According to PBEsol, LuZr3S6 (C2/m) has an average volume per atom of 20.2 Å³/atom.
At the Boltzmann equation in PET-MAD, on a structure that the potential relaxed and DFT didn't level, Pb2Pt3O8 (R-3m) (temperature: 300) shows a coherence fraction κC/κL at 300 K (MLIP, BTE) of 4 %, a MLIP-BTE ratio of four-phonon to total scattering for heat-conducting modes at T = 300 K of 5 % and a phonon MFP at 50% of cumulative κL at 300 K from the Boltzmann transport equation with an MLIP of 19.4 nm.
At the r2SCAN level, sodium orthoniobate (Pmn2_1) shows a net spin moment of 0.00 μB/atom.
At the r2SCAN+rVV10 level, BaCaAs (I4/mmm) shows a net spin moment of 0.00 μB/atom.
At the HSE06 level, Cs2RbGaF6 (Fm-3m) shows a calculated band gap of 8.50 eV.
According to r2SCAN, cubic lanthanum dihydride has a net spin moment of 0.00 μB/atom.
At the a calculation of effective masses (r2SCAN on HSE06's structure, without spin-orbit coupling) level, In3AlAsP3 (Pmm2) shows a smallest principal effective mass of holes of 0.16 m_0, a hole effective mass in the heaviest direction of 26.87 m_0, a separation ΔE between the top valence band and the next lower band at the hole band edge of 0.65 eV, a closest approach in energy of the next band to the lowest conduction band in the vicinity of the CBM of 0.49 eV, a smallest energy separation to the next band among states near the valence band maximum of 0.05 eV and a r2SCAN mean effective mass m* of the heavier carrier type of 0.39 m_0.
According to r2SCAN, Na4Ti3OsO12 (P2_1/c) has a net spin moment of 0.00 μB/atom.
According to PBEsol, AgCuO2 (C2/m) has a ρ of 7.12 g/cm³ and a DOS(EF) of 0.32 per eV per atom.
According to r2SCAN, CaW2O6 (P4/mmm) has a net spin moment of 0.00 μB/atom.
At the r2SCAN level, ScBe2H (P-6m2) shows a ρ of 2.56 g/cm³, a decomposition energy (negative if stable) of 257 meV/atom, a cohesive energy of the solid of 3.64 eV atom⁻¹ and a DOS(EF) of 0.37 per eV per atom.
At the the Bethe-Salpeter equation (on r2SCAN's bands) level, Ti2O3(OH)2·2H2O (C2/m) shows a S1 exciton binding energy (BSE) of 1.336 eV, an E(first bright exciton) − E(S1) of 93 meV, an energy of the first non-dark singlet exciton relative to the lowest singlet of 93 meV, a total oscillator strength of the first bright excitonic transition of 1.63 per nm³, a first bright exciton's oscillator strength in its most strongly absorbed polarisation of 4.9 per nm³ and a singlet–triplet energy gap ΔEST of 248.4 meV.
According to r2SCAN, Li2MgPt (F-43m) has a ρ of 6.38 g/cm³, a decomposition energy (negative if stable) of 11 meV/atom, a cohesive energy of the solid of 3.18 eV atom⁻¹ and a DOS(EF) of 0.29 per eV per atom.
According to G0W0 with spin-orbit coupling, RbNaO (P4/nmm) has a calculated band gap of 4.69 eV.
At the r2SCAN level, CaNiGeN (P4/nmm) shows a phonon-limited resistivity at 300 K along the most conductive direction (r2SCAN) of 23.72 uOhm cm.
According to HSE06 with spin-orbit coupling, bismuth telluride (R-3m) has a HSE06 spin splitting at the conduction band minimum of 0.000 meV, a HSE06+SOC band gap of 0.17 eV, a spin splitting at the top of the valence band with the HSE06 hybrid functional of 0.000 meV, a CBM Rashba splitting coefficient calculated with HSE06 of 0.00 eV Å, a Rashba spin-orbit coupling parameter at the top of the valence band in HSE06 of 0.00 eV Å and an offset of the smallest direct gap above the band gap from the HSE06 hybrid functional with spin-orbit interaction of 0.00 eV. In the lab, Bi2Te3 (R-3m) shows a band gap of 0.17 eV (rhombohedral tetradymite).
At the r2SCAN+rVV10 level, BaHfN2 (P4/nmm) shows a ρ of 8.05 g/cm³, a decomposition energy (negative if stable) of -111 meV/atom and a cohesive energy of the solid of 6.27 eV atom⁻¹.
According to isotropic Eliashberg theory in r2SCAN, BaSn3 (P6_3/mmc) has an isotropic Eliashberg Tc (r2SCAN) of 2.7 K.
According to r2SCAN, CaIrSi2 (Cmcm) has an average volume per atom of 18.3 Å³/atom.
According to r2SCAN, Sc4Sn2Ge (I-42d) has an enthalpy of formation of -0.77 eV atom⁻¹.
According to optB86b-vdW, P2S (P3121) has a net spin moment of 0.00 μB/atom.
According to r2SCAN+rVV10, Cs2BiGaBr6 (Fm-3m) has a ρ of 4.57 g/cm³, a decomposition energy (negative if stable) of 82 meV/atom and a cohesive energy of the solid of 2.91 eV atom⁻¹.
At the r2SCAN level, Na2B3C3 (P-62m) shows an enthalpy of formation of -0.06 eV atom⁻¹.
According to r2SCAN, Mg2InGa (P4/mmm) has a ρ of 4.70 g/cm³, a decomposition energy (negative if stable) of 37 meV/atom, a cohesive energy of the solid of 2.28 eV atom⁻¹ and a DOS(EF) of 0.33 per eV per atom.